[HSE06] CdZn3S4 (P3m1), -1% biaxial strain in the (0001) plane: computed band gap = 2.80 eV; vs observed: Cd0.25Zn0.75S (alloy, P63mc): band gap = 3.2 eV (film, optical absorption)